Simulation summary

Calculations on monoclinic Li4TiCO6 (space group C2) (-2% biaxial strain in the (001) plane) with PBEsol (remark: doubtful) yield a CBM effective mass of 4.60 m_0.
Calculations on Sn2HgSeTe2 (space group P-3m1) (-1.5% biaxial strain in the (0001) plane) with rSCAN yield a mean density of states in a window of roughly ±0.2 eV centred on E_F of 0.354 states/eV per atom.
Calculations on trigonal In2AlP2As (space group P3m1) (at 1 GPa) with HSE06@PBE yield a computed band gap of 1.61 eV.
With PBE0, we obtain for Sc3Ga5BAl3N12 (space group P31m) (-1% biaxial strain in the (10-10) plane) a computed minimum direct energy gap of 4.243 eV.
Calculations on orthorhombic SrZrO3 (space group Imma) with PW91 (remark: doubtful: it includes the strain energy of another functional's geometry) yield an E − E(Pm-3m) of -37.95 meV atom⁻¹.
Calculations on In3AlO6 (space group R3) with HSE06@PBE yield a computed minimum direct energy gap of 3.445 eV.
With PBEsol, we obtain for rhombohedral NaCu3O2 (space group R-3m) a directionally averaged hole effective mass (harmonic mean) of 0.781 m_0, a G_H of 6.62 GPa, a Young's modulus (Voigt–Reuss–Hill average) of 19.28 GPa, a C11 of 96.30 GPa and a C12 of 86.87 GPa.
Calculations on antifluorite Mg2Sn with r²SCAN yield a mean atomic volume of 25.7 Å3/atom. In the lab, it shows a volume of 25.73 Å³/atom (diffraction).
With r²SCAN, we obtain for TiHfCN (space group P4/mmm) (+2.25% biaxial strain in the (001) plane) a mean density of states in a window of roughly ±0.2 eV centred on E_F of 0.287 states/eV per atom, an average v_F of 6.888 10⁵ m/s, a strain energy of 21.48 meV atom⁻¹ and a direction-averaged in-plane stress σ_ip (positive for tension) of 13.53 GPa.
Calculations on cubic RuCoAl2 (space group Fm-3m) with PBE (remark: without LO-TO splitting) yield a highest optical phonon frequency at Γ of 343 cm^-1.
Calculations on CuFeI4 (space group Cm) (-4.5% biaxial strain in the (001) plane) with rev-vdW-DF2 yield a longest I–neighbour distance in the first coordination sphere of 2.796 angstrom and a relative change in the (001) interplanar spacing of 3.430 %.
Calculations on tetragonal HfS2 (space group P42/nmc) with PBE yield a computed band gap of 0.68 eV. Experiment gives HfS2 (hexagonal) a band gap of 2.0 eV (indirect).
With PBE, we obtain for monoclinic KLiH2O2 (space group Pm) (-3% biaxial strain in the (100) plane) a longest H–neighbour distance in the first coordination sphere of 0.973 angstrom and a relative change in the (100) interplanar spacing of 2.407 %.
Calculations on Ga2AlP3 (space group P3m1) with CHGNet 0.3.0 (machine-learned potential) yield a min. optical phonon freq. at Γ (imag. as negative) of 55.77 cm^-1.
With r²SCAN, we obtain for Cs2CuAlCl6 (space group Fm-3m) an E_f of -1.75 eV atom⁻¹.
Calculations on trigonal NbAlN (space group P31m) with MACE-MPA-0 (machine-learned potential) yield a mean atomic volume of 12.2 Å3/atom.
Calculations on orthorhombic CdHgZnSe3 (space group C222) with PET-OMat-S (machine-learned potential) yield a bulk modulus B of 47 GPa.
With PBE, we obtain for monoclinic Mg6SnZnSe8 (space group C2/m) (-1% biaxial strain in the (001) plane) a longest Se–neighbour distance in the first coordination sphere of 2.906 angstrom and a relative change in the (001) interplanar spacing of 0.683 %.
Calculations on wurtzite AlP (space group P63mc) with PBEsol yield a computed minimum direct energy gap of 2.331 eV. In the lab, AlP (phase not stated) shows a smallest direct gap of 3.62 eV (77 K).
Calculations on tetragonal Pt2In3Ga (space group P-4m2) (at 1.5 GPa) with PBEsol yield a mean atomic volume of 20.3 Å3/atom.
With PBE+U, we obtain for monoclinic LuFe4B3O10 (space group Cm) a total magnetic moment per atom of 0.00 μB per atom.
Calculations on tetragonal MgHgZn2Te4 (space group P-4m2) (-2.25% uniaxial strain along [100], other dimensions held) with r²SCAN yield a CBM effective mass of 0.11 m_0.
With SevenNet-0+D3(BJ) (machine-learned potential), we obtain for cubic Cu2S (space group Pn-3m) a mean atomic volume of 19.2 Å3/atom. Measurements on Cu2S (P43212) find a volume of 15.02 Å³/atom (diffraction).
With PBE+U, we obtain for trigonal Rb2V2Sb2O7 (space group P-3m1) a lattice parameter a of 6.035 angstrom and a unit cell dimension c of 8.707 angstrom.